r2SCAN+rVV10 gives Sr5N3 [C2/m, monoclinic] (remark: the magnetic order is undecided) a net spin moment of 0.06 μ_B/atom.

r2SCAN+rVV10 predicts that Gd2SiO5 [P21/c] (remark: the magnetic order is undecided) has a largest local moment of 6.87 Bohr magnetons, a magnetisation μ_0M of 0.00 T and a magnetic energy difference ΔE = E_other − E_FM (lowest-energy other order) of -2 meV per magnetic atom.

DFT-r2SCAN predicts that PtTe [R-3m, rhombohedral] has an incompressibility of 55 GPa.

Experimentally, NaBiO3 (R-3) has a volume of 14.30 Å³/atom (diffraction). DFT-HSE06 predicts that sodium bismuthate (NaBiO3) [R-3c, rhombohedral] has a volume per atom of 14.6 Å3/atom.

DFT-HSE06 predicts that HfCu2P2 [P-3m1] has a theoretical bandgap of 0.00 eV.

DFT-r2SCAN predicts that LaIrC2 [P41] has a density of 9.68 g/cc, a signed distance to the hull of all other phases (positive above) of 12 meV per atom, a crystal binding energy relative to isolated atoms of 6.99 eV per atom and a Fermi-level density of states of 0.15 per eV per atom.

DFT-r2SCAN predicts that Lu2Cu3O7 [Pnnm, orthorhombic] (remark: the magnetic order is undecided) has a largest local moment of 0.68 Bohr magnetons, a magnetisation μ_0M of 0.09 T, an abs((N_↑ − N_↓)/(N_↑ + N_↓)) at E_F of 55 % and a magnetic energy difference ΔE = E_other − E_FM (lowest-energy other order) of 0.0 meV per magnetic atom.

r2SCAN, against HSE06's band edges gives a H_i center in Cu2AlBTe4 [I-4, tetragonal] a donor ionization energy of 1.74 eV, an acceptor CTL w.r.t. VBM of 0.18 eV, a depth of the defect's deepest level from the nearer band edge of 0.18 eV and a ΔE_form(H_i, q = +1) at the VBM of 1.42 eV.

DFT-r2SCAN predicts that the (041) surface of LaNi4Ru [Cmmm] has a γ_surf of 1.89 J m-2.

DFT-r2SCAN predicts that LiZnSiPN4 [I-4, tetragonal] has a shear modulus μ of 117 GPa and an E of 291 GPa.

DFT-r2SCAN predicts that ZrW3Zn [P4/nmm, tetragonal] has a formation energy per atom of -0.09 eV per atom.

r2SCAN+U+rVV10 predicts that the (01-1) surface of Cu3O2(O2) [P-1] has a γ_surf of 1.34 J m-2.

RPBE predicts that the (110) surface of CoNb4Te4 [I4/m] (slab: large) (remark: relaxed again into space group C2/m, with a volume 15% larger than its try's) has a DFT-RPBE adsorption energy E_ads of H of 0.30 eV, a ΔE_OH* (RPBE) of -0.57 eV and a RPBE-calculated ΔE_ads(H) − ΔE_ads(OH) of 0.88 eV.

DFT-r2SCAN gives Co3Ga2Ge2 [Cmmm] a largest local moment of 0.74 Bohr magnetons, a magnetisation μ_0M of 0.09 T and an abs((N_↑ − N_↓)/(N_↑ + N_↓)) at E_F of 4 %.

DFT-r2SCAN gives SrRu8O20 [P-421m, tetragonal] an incompressibility of 120 GPa.

DFT-r2SCAN gives the PdPt3Pb4 (103) surface [P21/m, monoclinic] a γ_surf of 0.72 J m-2.